| crystal | space group | system | theory | remark | result | lab value |
|---|---|---|---|---|---|---|
| SnCdZnO3 (tin cadmium zinc oxide) | P-3m1, No. 164 | - | HSE | - | calculated bandgap energy 0.47 eV | - |
| Y2ScInN4 (yttrium scandium indium nitride) | Cmmm, No. 65 | +2.4% biaxial strain in the (001) plane | r²SCAN | - | unit-cell parameter a 6.855 Å; lattice parameter b 9.750 Å; unit-cell parameter c 3.333 Å; D_calc 5.869 g/cc; mean nearest-neighbour distance 2.356 Å; minimum first-shell distance around N 2.304 Å | - |
| 2H-AgGaO2 | - | - | HSE | - | calculated bandgap energy 2.08 eV | AgGaO2 (R-3m): optical gap = 2.4 eV (powder, optical onset) |
| HfTa2C3 (hafnium tantalum carbide) | Immm, No. 71 | - | DFT-LDA | - | N(E) within ~0.2 eV of E_F 0.275 states/eV per atom | - |
| ZnHgSe2 (zinc mercury selenide) | Cmmm, No. 65 | - | r²SCAN | - | volume 27.3 Å³/atom | - |
| Zr4GaC2S | P-6m2, No. 187 | - | r²SCAN | - | ΔH_f -1.23 eV atom⁻¹ | - |
| MgNi2P2 (magnesium nickel phosphide) | Fmmm, No. 69 | - | HSE | - | volume 13.1 Å³/atom | - |
| MgCuPdZn intermetallic | F-43m, No. 216 | - | HSE | doubtful: it includes the strain energy of another functional's geometry | ΔH_f -0.45 eV atom⁻¹ | - |
| Ag4AuSn intermetallic | C2, No. 5 | -2.4% uniaxial strain along [001] | DFT-LDA | doubtful | E_strained − E_unstrained 3.375 meV/atom | - |
| NOClF4 | I4cm | at 4.5 GPa | r2SCAN+D3(BJ) | - | lowest q = 0 optical phonon frequency ν_opt (minus sign if imaginary) 75.35 1/cm | - |
| Cu2HgTiSe4 (copper mercury titanium selenide) | I-42m, No. 121 | - | PET-OMat-S (machine-learned potential) | - | lowest q = 0 optical phonon frequency ν_opt (minus sign if imaginary) 37.94 1/cm | - |
| HfZr2GeO8 | Cmm2, No. 35 | on the lattice of HfTi2GeO8 | GAM | - | average electronic part of the relative permittivity 4.673; polarization-averaged long-wavelength refractive index 2.162 | - |